r2SCAN run on Si7C (P-43m) finished: ρ = 2.508 g/cc, ⟨d_NN⟩ = 2.130 Å, unit-cell edge length a = 5.169 Å, average bond length from C to its 4 closest atoms = 2.015 Å, average bond length from Si to its 4 closest atoms = 2.279 Å
PBE run on cubic IrCoAl2(1 1 0) surface (No. 225), d_slab = 8.3 Å finished: N(E) within ~0.2 eV of E_F = 0.612 states/eV per atom
PBE run on hexagonal GaNbC2 (No. 186) finished: unit-cell edge length a = 3.434 Å, length of lattice vector c = 10.87 Å
PET-MAD-S 1.6 (machine-learned potential) run on CuAu-ordered Ga2AsP finished: average volume per atom = 21.5 Å³/atom
PBEsol run on Zn2PI (P3m1), (11-20) surface, 8.1 Å film finished: ⟨d_NN⟩ = 2.364 Å, film thickness measured between the outermost atomic centers = 6.619 Å, shortest interatomic contact = 2.226 Å
PET-OMAD-S (machine-learned potential) run on Cd2ZnSeTe2 (P3m1), neutral Te vacancy (next to 1 Cd and 3 Zn), 24-atom cell, from the pure elements finished: energy of formation = 2.81 eV
HSE06@PBE run on tetragonal GaAl2P3(1 0 0) surface (No. 119), d_slab = 3.9 Å finished: EA = 3.38 eV
PBEsol run on ZrO2 (P42/nmc), (100) surface, 9.0 Å film finished: EA = 2.12 eV [observed: ZrO2 (phase not stated): electron affinity 2.4 eV]
SCAN run on tetragonal PtAu (No. 123) (remark: doubtful) finished: N(E) within ~0.4 eV of E_F = 0.757 states/eV per atom
PBE run on trigonal WMoSSe3 (No. 156), Mo-site In (InMo), on 1 of 4 sublattice sites (remark: doubtful: it includes the strain energy of another functional's geometry) finished: substitution energy E_sub = 4.58 eV
LAK run on 2H-WS2, nanosheet, 3L finished: computed bandgap energy = 1.42 eV [observed: WS2 (P63/mmc): band gap 1.82 eV (film, 2 layers)]
optB88-vdW run on monoclinic TiSnSe4 (No. 10), Se-site As (AsSe) (next to 1 Sn and 2 Ti), on 1 of 16 sublattice sites finished: N(E) within ~0.4 eV of E_F = 0.330 states/eV per atom
LDA run on hexagonal Tl2VCS (No. 187) (remark: doubtful) finished: N(E) within ~0.2 eV of E_F = 0.682 states/eV per atom, maximum atom-resolved spin moment = 0.000 Bohr magnetons, spin polarisation of the electronic states near the Fermi level = 47.27 %
PBE0@PBE run on monoclinic BiSbSe2Te (No. 12) finished: computed bandgap energy = 1.07 eV [observed: BiSbSe2Te (phase not stated): band gap 0.3 eV (single crystal, approximate, bulk gap of topological insulator)]
r²SCAN+D3(BJ)-ATM run on CdH2 (Fm-3m), (111) surface, 14.6 Å film (remark: doubtful: the cells may differ in a second way, such as a distortion that only some of them made, so their differences needn't come from the stated change) finished: surface formation energy = 0.07 J m⁻²
PBEsol run on SnGe3 (P3m1), Sb substituting for Ge (next to 1 Ge and 3 Sn), 1 in 27 finished: substitution energy E_sub = 0.51 eV
PBE run on rhombohedral CuInO2(11-20) surface (No. 160), d_slab = 3.5 Å finished: EA = 4.30 eV
LDA run on HfGeO4 (I41/a) (remark: doubtful: it includes the strain energy of another functional's geometry) finished: ΔH_f = -2.99 eV atom⁻¹
PBEsol run on WC-type MoN (P-6m2), (11-20) surface, 4.3 Å film finished: work function φ = 4.20 eV [observed: MoN (phase not stated): work function 5.33 eV (capacitor top electrode material)]
r2SCAN run on HfTi7N4 (Amm2), P substituting for N (site 1 of 3), 1 in 8 finished: unit-cell edge length a = 6.232 Å, b-axis lattice constant = 7.076 Å, length of lattice vector c = 7.236 Å, mean dopant-site bond length (CN = 6) = 2.299 Å, volume change per atom = 4.876 %
PBE0@PBE run on α-LiAlO2(11-20) surface (No. 166), d_slab = 7.0 Å finished: computed direct band gap = 5.670 eV
PBEsol run on rhombohedral Ga3AlP3As (No. 160) finished: unit-cell edge length a = 3.888 Å, length of lattice vector c = 38.12 Å
HSEsol run on orthorhombic HgSO4(1 0 0) surface (No. 31), d_slab = 9.8 Å finished: computed direct band gap = 3.536 eV
r2SCAN run on triclinic LuScGeSiO7 (No. 1) finished: average bond length from Lu to its 6 closest atoms = 2.243 Å